DFT results

Task: estimate the PBE+D3(BJ) result for AgLuSeTe [#160].
Answer: hole mass (harmonic mean over directions) 0.230 m_e

Q: What does PBE+D3(BJ) give for AuSbPBr [P3m1] (at 0.5 GPa)?
A: The density of states within about 0.2 eV of the Fermi level is 0.380 states/eV per atom.

Q: What does PBE give for δ2-MoN?
A: The lattice constant a is 2.862 Å, the lattice constant c is 5.685 Å, the density is 9.057 g/cm³, the mean distance to the nearest neighbour is 2.179 Å, the shortest distance from N to its first shell of neighbours is 2.179 Å and the longest distance from N to its first shell of neighbours is 2.179 Å.
As measured, MoN (hexagonal) has a density of 9.18 g/cm³ (theoretical density).

Task: estimate the PBE+U result for DyEu4Tl2In [I4/mcm].
Answer: energy of formation -0.31 eV/atom

Q: What does SevenNet-0 (machine-learned potential) give for ordered In0.5Ga1.5O3 [#146]?
A: The volume is 10.8 Å³/atom.

Task: estimate the r²SCAN result for Cu4ScY3 [#229] (-1% (111) biaxial strain).
Answer: volume 19.6 Å³/atom

Task: estimate the SevenNet-l3i5 (machine-learned potential) result for Mo4HfN5 [#12].
Answer: shear modulus (Hill average) 44.82 GPa and Young's modulus (Hill average) 126.2 GPa

Q: What does LDA give for tetragonal double perovskite WCdSr2O6 [#87]?
A: The density is 7.155 g/cm³, the mean distance to the nearest neighbour is 2.067 Å, the lattice constant a is 5.645 Å, the lattice constant c is 8.266 Å and the mean distance from the Cd site to its 6 nearest neighbours is 2.224 Å.

Q: What does B3LYP give for alpha-VSO5 [#85] (ferromagnetic configuration)?
A: The computed band gap is 3.56 eV.

Q: What does vdW-DF-cx give for CrAlC [R-3m]?
A: The computed band gap is 0.00 eV.

Task: estimate the PBEsol result for TaScO2 [#58].
Answer: density of states within about 0.2 eV of the Fermi level 0.301 states/eV per atom

Q: What does PBE+D3(BJ) give for BiSeCl [#62] (+1.12% shear deformation between [010] and [001])?
A: The hole mass (harmonic mean over directions) is 1.101 m_e, the energy relative to the unstrained cell is 0.251 meV/atom and the shear stress is 0.226 GPa.

Task: estimate the PW91 result for GaBP2 [#156] (+2% (0001) biaxial strain).
Answer: volume 16.8 Å³/atom

Task: estimate the PBEsol result for CoRuSi4 [#123] (4 GPa).
Answer: volume 13.3 Å³/atom

Task: estimate the MACE-MPA-0 (machine-learned potential) result for SnZrSr2S6 [#164] (remark: without LO-TO splitting).
Answer: top optical phonon 353 cm-1

Q: What does MS2 give for ScLaO3 [#156]?
A: The computed smallest direct gap is 3.988 eV.
Measurements on ScLaO3 (Pnma) find a band gap of 6.0 eV (onset of optical conductivity).